Computed values

ScBiCaSe4 (space group P2/m, No. 10)
functional: HSE06
calculated energy gap: 1.31 eV

ilmenite-type SnMgO3 (space group R-3, No. 148)
functional: r2SCANh
calculated energy gap: 4.48 eV
lab value: SnMgO3 (phase not stated): optical gap 3.38 eV (film, direct allowed, spray-deposited from 1:1 Mg:Sn solution, annealed at 500 C, Tauc plot)

Cu3Ni2Ca (space group Cmmm, No. 65)
functional: r²SCAN
calculated energy gap: 0.00 eV

n = 2 Ruddlesden–Popper Ti2Sr3O7
functional: HSE06
calculated energy gap: 3.47 eV
lab value: optical gap 3.22 eV (taken as an indirect gap, at an unstated temperature, by photocurrent spectroscopy)